Computed values

- ilmenite MgTiO₃: PET-OMat-S+D3(BJ) (machine-learned potential) cell volume per atom 10.3 Å3/atom [observed: volume = 10.25 Å³/atom (diffraction)]